DFT results

crystal  space group  case  functional  remark  result  experimental value
Mg+Ta co-substituted rocksalt AlN (cation-site fractions: 4.17% Mg, 2.08% Ta)  -  unstressed, disorder represented by a single Al<sub>45</sub>Mg<sub>2</sub>TaN<sub>48</sub> quasirandom cell  LDA  not checked against measurements  cell length a 4.034 Å  -
wurtzite ZnO with Na on 25% of the cation sites and Ga on 25% of the cation sites  -  stress-free, one quasi-random Zn24Na12Ga12O48 cell  r2SCAN  not checked against measurements  cell length a 3.311 Å; c-axis lattice parameter 5.249 Å  -
polar orthorhombic (Pca21) ZrO<sub>2</sub> with Y on 12.5% of the cation sites and Nb on 12.5% of the cation sites  -  unstressed, disorder represented by a single Zr<sub>24</sub>Y<sub>4</sub>Nb<sub>4</sub>O<sub>64</sub> quasirandom cell  LDA  not checked against measurements  cell length a 5.220 Å; unit-cell parameter b 5.029 Å; c-axis lattice parameter 5.048 Å  -
Ga/Nb-substituted SrTiO<sub>3</sub> in the perovskite structure (1 Ti-site Ga and 1 Ti-site Nb per 4 f.u.)  -  lowest-energy config. found, stress = 0, SG P4/m, pseudocubic a ≤ b ≤ c  LDA  not checked against measurements  a-axis length 3.854 Å; b lattice parameter 3.854 Å; c-axis lattice constant 3.912 Å; V<sub>cell</sub>/Z 58.12 Å^3; average M–X–M angle between connected octahedra 171.0 degrees  -
Li+Zr co-substituted rocksalt GaN (cation-site fractions: 4.17% Li, 8.33% Zr)  -  unstressed, disorder represented by a single Ga<sub>42</sub>Zr<sub>4</sub>Li<sub>2</sub>N<sub>48</sub> quasirandom cell  r2SCAN  not checked against measurements  cell length a 4.269 Å  -
wurtzite AlN co-doped with Zn (12.5% of cation sites) and Mo (4.17% of cation sites)  -  unstressed, disorder represented by a single Al<sub>40</sub>Zn<sub>6</sub>Mo<sub>2</sub>N<sub>48</sub> quasirandom cell  LDA  not checked against measurements  cell length a 3.122 Å; c-axis lattice parameter 4.975 Å  -
ZnO in the flat-layer P6_3/mmc-type hexagonal structure (planarity imposed), 33.3% of cation sites occupied by Mg  -  -3% biaxial strain relative to the wurtzite phase's (0001) plane, one Zn<sub>32</sub>Mg<sub>16</sub>O<sub>48</sub> SQS cell  r2SCAN  not checked against measurements  cell length a 3.150 Å; c-axis lattice parameter 5.543 Å  -
InNi<sub>2</sub>La<sub>2</sub>  P4/mbm  -  r2SCAN  -  cell length a 7.618 Å; c-axis lattice parameter 3.888 Å  a = 7.645, c = 3.891 Å (tetragonal Mo2FeB2 type, single crystal, powder XRD)
layered hexagonal (held flat) GaN with Sc on 4.17% of the cation sites  -  stress-free, one quasi-random Ga46Sc2N48 cell  r2SCAN+rVV10  -  cell length a 3.320 Å; c-axis lattice parameter 4.680 Å  -
(Er, F) co-doped rutile TiO<sub>2</sub> with 1 Er replacing Ti and 1 F replacing O in 8 formula units  -  lowest-energy arrangement identified, zero stress, space group Cm (No. 8), axes of the ideal rutile cell with a ≤ b  r2SCAN+rVV10  not checked against measurements  a-axis length 4.668 Å; b lattice parameter 4.668 Å; c-axis lattice constant 3.021 Å; V<sub>cell</sub>/Z 32.89 Å^3; largest cell-angle deviation Δθ<sub>max</sub> from 90° 2.4 degrees  -
wurtzite AlN co-doped with Mg (8.33% of cation sites) and Hf (8.33% of cation sites)  -  (0001) growth plane, +2% biaxial strain, disorder represented by a single quasi-random Al<sub>40</sub>Mg<sub>4</sub>Hf<sub>4</sub>N<sub>48</sub> supercell  PBEsol  not checked against measurements  cell length a 3.243 Å; c-axis lattice parameter 4.914 Å  -
Mg-doped zinc-blende ZnO (25% of cations replaced)  -  unstressed, disorder represented by a single Zn<sub>36</sub>Mg<sub>12</sub>O<sub>48</sub> quasirandom cell  r2SCAN  not checked against measurements  cell length a 4.554 Å  -
Pca2₁ ZrO<sub>2</sub> with 6.25% Ge on the cation sites  -  (111) growth plane, -2% biaxial strain, disorder represented by a single quasi-random Zr<sub>30</sub>Ge<sub>2</sub>O<sub>64</sub> supercell  r2SCAN  not checked against measurements  cell length a 5.287 Å; unit-cell parameter b 5.016 Å; c-axis lattice parameter 5.054 Å  -
perovskite phase of SrHfO<sub>3</sub>  -  epitaxial (001) film, in-plane biaxial strain of +3%, orthorhombic Pnma, pseudocubic cell with a ≤ b  LDA  not checked against measurements  a-axis length 4.158 Å; b lattice parameter 4.158 Å; c-axis lattice constant 3.965 Å; V<sub>cell</sub>/Z 68.55 Å^3; average M–X–M angle between connected octahedra 156.9 degrees  -
cubic rocksalt (B1) Ga<sub>0.75</sub>Sc<sub>0.25</sub>N with 4.17% boron substitution on the cation sublattice  -  unstressed, disorder represented by a single Ga<sub>34</sub>Sc<sub>12</sub>B<sub>2</sub>N<sub>48</sub> quasirandom cell  r2SCAN+rVV10  not checked against measurements  cell length a 4.300 Å  -
cubic rocksalt (B1) Al<sub>0.67</sub>Sc<sub>0.33</sub>N with 16.7% lanthanum substitution on the cation sublattice  -  unstressed, disorder represented by a single Al<sub>24</sub>Sc<sub>16</sub>La<sub>8</sub>N<sub>48</sub> quasirandom cell  LDA  not checked against measurements  cell length a 4.450 Å  -